Calculated properties

The (100) facet of Li3AgCl3Br (space group I4mm) (10.3 Å film) was studied in HSE03, where its calculated bandgap equals 3.94 eV.
The (010) surface of CdHg2Zn2Te5 (space group Imm2) (4.5 Å film) was studied in r2SCAN meta-GGA, where its calculated bandgap equals 1.79 eV.
Within LAK, Ca4PAsI2 (space group C2/m) is found to have a calculated bandgap of 2.10 eV.
Within rev-vdW-DF2, an isolated sheet of SnPtSe4 (space group C2/m) (1 layer) is found to have a calculated bandgap of 0.76 eV.
titanium dioxide (space group P3121) was studied in PBE+U, where its calculated bandgap equals 3.84 eV. When TiO2 (phase not stated) is measured, the band gap is 3.2 eV (pure).
The (111) facet of Ag3Zn (space group Pm-3m) (9.2 Å film) was studied in revPBE, where its calculated bandgap equals 0.00 eV.
Within RPBE, Ca2Pb3Sn2Sb (space group P-4m2) is found to have a calculated bandgap of 0.00 eV.
In3GaSe3S (space group P3m1) was studied in HSE06@PBE, where its calculated bandgap equals 1.06 eV.
The (100) surface of SnSi (space group Pmma) (10.5 Å film, hydrogen-capped) was studied in PBE+D3(BJ), where its calculated bandgap equals 0.84 eV.
The (100) facet of LaSiGeTaO8 (space group I-4m2) (6.9 Å film) was studied in DFT (PBE), where its calculated bandgap equals 2.99 eV.
Within DFT (PBE), the (11-20) facet of TaMoN2 (space group P63/mmc) (7.3 Å film) is found to have a calculated bandgap of 0.00 eV.
Within MS2, the (111) facet of L12 TaCo3 (6.2 Å film) is found to have a calculated bandgap of 0.00 eV.
An isolated sheet of rhombohedral bismuth selenide (2 layers) was studied in HSE06 hybrid DFT, where its calculated bandgap equals 0.91 eV. Measurements on Bi2Se3 (tetradymite-type layered, R-3m) find an optical gap of 0.52 eV (few layers, film, 6 layers, optical absorption).
Within r2SCAN meta-GGA, a (010)-cut slab of HfWO4 (about 10 Å thick ({110} on the underlying tetragonal axes), with Se for the outermost O) is found to have a calculated bandgap of 0.00 eV.
Within HSE06@PBE, an isolated sheet of WMoSSe3 (space group Pmn21) (4 layers) is found to have a calculated bandgap of 1.05 eV.
Within HSE06@PBE, an isolated sheet of γ-gallium selenide (2 layers) is found to have a calculated bandgap of 2.23 eV. Experiment gives GaSe (R3m) a band gap of 3.5 eV (film, doped, 1 layer, 77 K, Scanning tunnelling spectroscopy).
Within DFT (PBE), a (010) film of HfTiSi2 (about 10 Å thick (on the ordered crystal's own axes)) is found to have a calculated bandgap of 0.00 eV.
GaSc2InO6 (space group R3) was studied in DFT (PBEsol), where its calculated bandgap equals 3.23 eV.
Within PBE+D3, germanium diselenide (space group Ibam) is found to have a calculated bandgap of 0.48 eV. In experiments on GeSe2 (amorphous), the optical gap is 2.2 eV (optical absorption).
Within DFT (PBEsol), K2AuAs (space group Cmcm) is found to have a calculated bandgap of 0.91 eV.
The (11-20) facet of CdZnSe2 (space group P3m1) (4.2 Å film) was studied in DFT (PBE), where its calculated bandgap equals 2.36 eV. Measurements on bulk CdZnSe2 (alloy, F-43m) find a band gap of 2.1 eV (experimental value quoted from Adachi's 2009 compilation).
Within DFT (PBE), the (10-10) facet of PdNiSi (space group P-62m) (16.0 Å film) is found to have a calculated bandgap of 0.00 eV.
Within DFT (PBE), TiPtSi2 (space group Pmc21) is found to have a calculated bandgap of 0.00 eV.
Within DFT (PBEsol), Co3Ni3Sn4TeS3 (space group Cm) is found to have a calculated bandgap of 0.00 eV.